First-principles data

In experiments on Sr2CuWO6 (I4/m), the ordered moment is 0.57 μB (for Cu, at 3 K, by neutron diffraction, on a powder).
Task: estimate the BLYP result for Sr2CuWO6 in I4/m (remark: doubtful: the run may have ended in a false, metastable or unconverged electronic or spin state).
Answer: density of states within about 0.2 eV of the Fermi level 0.298 states/eV per atom and largest spin moment on one atom 0.000 μB

Q: What does GGA-PBE give for CNb2 in P-3m1?
A: The density of states within about 0.2 eV of the Fermi level is 0.460 states/eV per atom and the mean Fermi velocity is 3.047 10⁵ m/s.

Q: What does GGA-PBE give for LiScFe2O4 in P4/mmm (at p = 2 GPa)?
A: The density of states within about 0.2 eV of the Fermi level is 0.453 states/eV per atom, the spin polarisation near the Fermi level is -58.91 % and the largest spin moment on one atom is 2.542 μB.

Task: estimate the r2SCAN meta-GGA result for ZrTiSiGe in Pmm2.
Answer: density of states within about 0.2 eV of the Fermi level 0.390 states/eV per atom

Q: What does GGA-PBE give for ZrTiSi2 in Pmmm?
A: The density of states within about 0.2 eV of the Fermi level is 0.520 states/eV per atom, the mean Fermi velocity is 4.412 10⁵ m/s, the shear modulus (Hill average) is 35.68 GPa, the Young's modulus (Hill average) is 97.46 GPa, the Poisson's ratio (Hill average) is 0.366 and the longitudinal speed of sound in a polycrystal is 5.836 km/s.

Task: estimate the GGA-PBE result for BaCoOSe in Cmcm.
Answer: density of states within about 0.2 eV of the Fermi level 0.526 states/eV per atom, spin polarisation near the Fermi level -76.37 % and largest spin moment on one atom 2.151 μB

Task: estimate the PBE+U+D3(BJ) result for CuZnO2 in P4/mmm.
Answer: density of states within about 0.2 eV of the Fermi level 0.369 states/eV per atom and mean Fermi velocity 4.651 10⁵ m/s

Task: estimate the GGA-PBEsol result for CsGaRe2O6 in P4/mmm.
Answer: density of states within about 0.2 eV of the Fermi level 0.567 states/eV per atom